Computed values

compound & symmetry & system & theory & remark & electron affinity χ [eV] & experiment \\
\hline
Pb3SeTe2 & P-3m1 & (10-10) surface, 15.8 Å film & DFT (PBE) & - & 3.96 & - \\
ordered Ga$_{0.6}$Al$_{0.4}$Sb & No. 160 & (11-20) face, 8.8 Å film & DFT (PBE) & - & 3.94 & - \\
LaYV$_{2}$O$_{8}$ & No. 119 & (100) face, 7.3 Å film & DFT (PBE) & - & 4.03 & - \\
wurtzite ZnSe & No. 186 & (11-20) face, 4.0 Å film & HSE06@PBE & - & 2.97 & ZnSe (cubic, F-43m): electron affinity 4.09 eV \\
SrC$_{2}$-I & - & (110) face, 14.6 Å film & HSE06@PBE & - & 2.60 & - \\
ZrSSe & No. 12 & isolated sheet, 2 layers & DFT (PBE) & - & 5.27 & - \\
MgI$_{2}$O$_{6}$ & No. 143 & isolated sheet, 1 layer & DFT-LDA & doubtful & 6.36 & - \\
vacancy-ordered double perovskite Rb$_{2}$PdCl$_{6}$ & - & (111) face, 17.1 Å film & HSEsol & - & 5.28 & - \\
fluorite CdF$_{2}$ & No. 225 & (110) face, 15.2 Å film & DFT-LDA & - & 5.20 & CdF2 (fluorite, Fm-3m): electron affinity 4 eV (single crystal, photoemission yield) \\
ordered In$_{0.5}$Ga$_{0.5}$S & No. 186 & isolated sheet, 1 layer & rVV10 & doubtful & 5.00 & - \\
TlGeF$_{3}$ & No. 11 & isolated sheet, 2 layers & HSE06@PBE & - & 2.23 & - \\
β-Ga$_{2}$O$_{3}$ & - & (100) face, 11.9 Å film & PBE+D3 & - & 4.79 & electron affinity 4 eV (single crystal, (100) face, photoemission spectroscopy) \\
InSbTe3 & - & sheet & RPBE & doubtful & 4.35 & - \\
quartz (SiO$_{2}$) & No. 152 & (0001) face, 9.1 Å film & HSE06+D3(BJ) & - & 4.12 & SiO2 (phase not stated): electron affinity 0.9 eV \\
SnSSe & Cm & sheet, 2 layers & DFT-LDA & doubtful & 5.50 & - \\
SrZnNF & No. 129 & (100) face, 3.7 Å film & DFT (PBEsol) & - & 2.14 & - \\
InAs & - & (110) slab, about 9 Å thick, with N for the outermost As & PBE+D3(BJ) & - & 4.62 & - \\
TlGaS2 & P3m1 & sheet, 1 layer & DFT-LDA & doubtful & 5.73 & - \\
Ca2SnO4 & Pbam & (010) surface, 9.7 Å film & DFT (PBE) & - & 2.37 & - \\
KAgSiO$_{3}$ & No. 15 & (001) face, 7.5 Å film & r2SCAN meta-GGA & - & 2.67 & - \\
ordered PbS$_{0.5}$Se$_{0.5}$ & No. 156 & (11-20) face, 10.1 Å film & HSE06 hybrid DFT & - & 2.72 & - \\
cristobalite-like GeSe$_{2}$ & No. 122 & (110) face, 6.1 Å film & HSE06@PBE & - & 4.08 & - \\
CaCd$_{2}$P$_{2}$ & No. 164 & (11-20) face, 6.5 Å film & PBE0@PBE & - & 3.43 & - \\
In$_{2}$AlP$_{2}$Sb & No. 44 & (010) face, 10.7 Å film & DFT (PBE) & - & 4.14 & - \\